First-principles data

Within PET-OMat-S+D3(BJ) (machine-learned potential), In$_2$SeS (P6$_3$mc, #186) is found to have a frequency of the lowest Γ-point optical mode (negative values denote imaginary frequencies) of 18.81 cm⁻¹.
Within r2SCAN, a fluorine-for-oxygen substitution ($\mathrm{F_{O}}$) (next to 1 Si) in sillimanite (Al$_2$SiO$_5$) (substitution level 1/20) is found to have a computed widest DOS gap near the Fermi level E$_F$ of 5.443 eV and a computed gap between the highest occupied and lowest unoccupied levels of 0.000 eV. Measurements on undoped Al2SiO5 (Pnma) find a band gap of 9.1 eV (single crystal, XPS valence edge plus core-level electron energy loss onset).
Within PBEsol, Cr3Si-type Mo$_3$Pt is found to have a lattice parameter along the a axis of 4.958 Å. Experiment gives it a = 4.989 Å (A15).
Ti$_4$Nb$_3$Al$_9$ (P4/mmm, #123) was studied in LDA, where its mean density of states in a window of roughly ±0.4 eV centred on E$_F$ equals 0.656 states/eV per atom.
Within LDA, Ti$_4$NbRu$_5$ (101) (P4/m, #83) (film thickness 11.2 Å) (remark: doubtful: it includes the strain energy of another functional's geometry) is found to have a surface energy of 3.32 J/m^2.
Within r²SCAN+D3(BJ), the (010) surface of β-Ga2Se3 (Cc) (12.0 Å film) is found to have a computed lowest direct bandgap of 1.671 eV. As measured, bulk Ga2Se3 (Cc) has a band gap of 2.28 eV (optical absorption edge).
Within PBEsol, dhcp Al (P63/mmc) is found to have a mean density of states in a window of roughly ±0.2 eV centred on E$_F$ of 0.401 states/eV per atom and a Fermi-surface average of v$_F$ of 12.99 10⁵ m/s.
Within PET-OMat-S (machine-learned potential), CuPt-ordered InGaP$_2$ (11$\bar{2}$0) (film thickness 4.0 Å) is found to have a surface energy of 0.48 J/m^2.